Computed values

Task: estimate the HSE06 result for orthorhombic TlSb3O4I2 in Amm2, orthorhombic.
Answer: calculated direct gap E_g^dir 2.71 eV

Task: estimate the r2SCAN result for monoclinic (NH4)3Ga2(PO4)3 in C2/c, monoclinic.
Answer: ρ_calc 2.74 g/cm³, signed distance to the hull of all other phases (positive above) -18 meV per atom and cohesive energy 4.35 eV atom⁻¹
In the lab, (NH4)3Ga2(PO4)3 (monoclinic) shows a density of 2.73 g/cm³ (calculated from X-ray cell).

Q: What does HSE06 give for Na3YF6 in Pc?
A: The calculated direct gap E_g^dir is 8.90 eV.

Q: What does PBEsol, harmonic give for TaCuB4 in P6/mmm?
A: The PBEsol frequency of the lowest zone-center optical mode (imaginary given as negative) is -98 cm⁻¹, the ω_max(Γ) (PBEsol, no NAC) is 898 cm⁻¹, the lowest phonon frequency at cell-doubling q-points (PBEsol, negative if imaginary) is -91 cm⁻¹, the most negative imaginary-mode wavenumber calculated with the PBEsol functional (0 if none) is -98 cm⁻¹ and the PBEsol highest phonon frequency ω_max is 908 cm⁻¹.

Task: estimate the PBEsol result for hexagonal intermetallic BaPt in P6_3/mmc, hexagonal.
Answer: ρ_calc 9.44 g/cm³ and N(E_F) 0.24 per eV per atom

Task: estimate the r2SCAN+rVV10 result for rhombohedral cesium potassium zinc phosphide (Cs2K2ZnP2) in R-3m, rhombohedral.
Answer: atomic volume 37.6 Å3/atom

Task: estimate the r2SCAN+rVV10 result for tetragonal sodium lithium gallium telluride (Na2LiGa3Te6) in I-42d, tetragonal.
Answer: magnetic moment per atom 0.00 μB per atom

Q: What does rev-vdW-DF2 give for tetragonal Li3H(OH)2 in I4/mmm, tetragonal?
A: The magnetic moment per atom is 0.00 μB per atom.

Task: estimate the r2SCAN result for cubic lithium thallium gallium fluoride (LiTl2GaF6) in Fm-3m, cubic.
Answer: ρ_calc 7.20 g/cm³, signed distance to the hull of all other phases (positive above) 10 meV per atom and cohesive energy 4.00 eV atom⁻¹

Task: estimate the r2SCAN result for tetragonal lutetium indium hydride (Lu2InH2) in I4/mmm, tetragonal.
Answer: line resistivity at 8 nm linewidth and 300 K (square cross-section, r2SCAN) 27.2 micro-ohm cm

Task: estimate the r2SCAN result for Na3VO4 in P-43m.
Answer: ρ_calc 2.61 g/cm³, signed distance to the hull of all other phases (positive above) 42 meV per atom and cohesive energy 4.71 eV atom⁻¹
In the lab, Na3VO4 (cubic) shows a density of 2.722 g/cm³.

Q: What does r2SCAN give for cubic Ba2YNbO6 (BYNO) in Fm-3m, cubic (remark: without LO-TO splitting)?
A: The highest optical phonon frequency at Γ is 808 cm⁻¹.
In the lab, Ba2YNbO6 (Fm-3m) shows a highest zone-centre phonon of 806 cm⁻¹ (powder, Raman).

Q: What does HSE06 give for rhombohedral calcium silver bromide (CaAgBr3) in R-3c, rhombohedral?
A: The calculated bandgap is 4.44 eV.

Q: What does r2SCAN give for Sr2LuNbO6 in P21/c?
A: The maximum directional lattice thermal conductivity at 300 K from the Boltzmann transport equation with r2SCAN is 3.15 W m⁻¹ K⁻¹, the mean free path above which phonons carry half of the heat at 300 K (Boltzmann transport, r²SCAN) is 22.0 nm, the directionally averaged lattice thermal conductivity κ_l at 300 K for a monoisotopic composition (Peierls–Boltzmann equation, r2SCAN) is 3.04 W m⁻¹ K⁻¹ and the four-phonon scattering fraction for heat-carrying modes at 300 K from the Boltzmann transport equation with r2SCAN is 11 %.

Q: What does DD-r2SCANH with spin-orbit coupling give for tetragonal sodium thallium aluminum sulfide (Na2TlAlS4) in I-4, tetragonal?
A: The excess of the smallest direct bandgap over the fundamental bandgap at the DD-r2SCANH level is 0.03 eV.

Task: estimate the r2SCAN result for tetragonal TiGeSb in P4/nmm, tetragonal.
Answer: calculated bandgap 0.00 eV

Task: estimate the RPBE result for orthorhombic TaNBr in Pmmn, orthorhombic (compare: mixture).
Answer: volume calculated with the RPBE functional 24.37 Å3/atom and RPBE enthalpy of formation ΔH_f at 0 K -0.902 eV atom⁻¹

Q: What does G0W0@r2SCAN, before the exciton give for KAlMo2O8 in P-3m1?
A: The calculated fundamental gap from G0W0 without electron–hole interaction is 6.78 eV.

Task: estimate the r2SCAN result for monoclinic NaVO3 (sodium metavanadate) in Cm, monoclinic.
Answer: ρ_calc 3.49 g/cm³, signed distance to the hull of all other phases (positive above) 68 meV per atom and cohesive energy 5.29 eV atom⁻¹
In the lab, NaVO3 (β, metamunirite, Pnma) shows a density of 2.877 g/cm³ (synthetic, specific gravity).

Q: What does r2SCAN give for LaCuTeSe in Pmmn?
A: The magnetic moment per atom is 0.00 μB per atom.

Task: estimate the r2SCAN result for Na3AsS4 in Pmn21.
Answer: electronic dielectric constant 3.26, lowest optical phonon frequency at Γ 38 cm⁻¹, highest phonon frequency at Γ with the non-analytical term correction 440 cm⁻¹ and mean wavenumber of the polar vibrational modes 182 cm⁻¹

Task: estimate the PBEsol result for cubic perovskite BaMoO3.
Answer: magnetic moment per atom 0.00 μB per atom

Q: What does r2SCAN give for orthorhombic KLuF4 (potassium lutetium tetrafluoride) in Cmcm, orthorhombic?
A: The atomic volume is 18.9 Å3/atom.

Q: What does LDA give for trigonal intermetallic NiCu5Al6 in P-3m1, trigonal (compare: mixture)?
A: The V_0 (LDA) is 12.25 Å3/atom and the formation energy in the local density approximation is -0.277 eV atom⁻¹.

Q: What does r2SCAN+rVV10 give for hexagonal cesium molybdenum telluride (Cs2Mo3Te3) in P-6m2, hexagonal?
A: The plasma frequency along the direction where it is highest is 3.34 eV and the plasma frequency anisotropy ω_p,max/ω_p,mid is 7.7.

Q: What does r2SCAN with spin-orbit coupling give for Na2AuSb in Cmcm?
A: The E_g (r2SCAN+SOC) is 0.38 eV and the topologically nontrivial band gap (r2SCAN) is 0.00 eV.

Q: What does r2SCAN give for Ca2ZnN2 in I4/mmm?
A: The formation energy is -0.87 eV atom⁻¹.
In experiments on it, the formation enthalpy is -379 kJ/mol (298 K, calorimetry).

Task: estimate the the Bethe-Salpeter equation (on r2SCAN's bands) result for monoclinic Na2(OH)Br in P2_1/m, monoclinic.
Answer: total oscillator strength f_tot of the first bright exciton 1.93 per nm³, f_osc (first bright exciton, optimal polarization) 5.8 per nm³, Bethe-Salpeter binding energy E_b of the first singlet exciton 0.756 eV and energy separation from S_1 to the first bright excitonic state 0.000 meV

Q: What does r2SCAN give for cubic cesium lithium molybdate?
A: The ρ_calc is 3.34 g/cm³, the signed distance to the hull of all other phases (positive above) is 7 meV per atom and the cohesive energy is 5.07 eV atom⁻¹.

Q: What does r2SCAN give for trigonal Ru3Os9B14H2 in P3m1, trigonal?
A: The ρ_calc is 13.65 g/cm³, the signed distance to the hull of all other phases (positive above) is 36 meV per atom, the cohesive energy is 6.78 eV atom⁻¹ and the N(E_F) is 0.28 per eV per atom.

Task: estimate the r2SCAN+rVV10 result for orthorhombic cesium beryllium hydride (CsBeH3) in Pnma, orthorhombic.
Answer: ρ_calc 2.90 g/cm³, signed distance to the hull of all other phases (positive above) 24 meV per atom and cohesive energy 2.65 eV atom⁻¹

Task: estimate the r2SCAN result for hexagonal barium gold silicide (BaAuSi) in P6_3/mmc, hexagonal.
Answer: magnetic moment per atom 0.00 μB per atom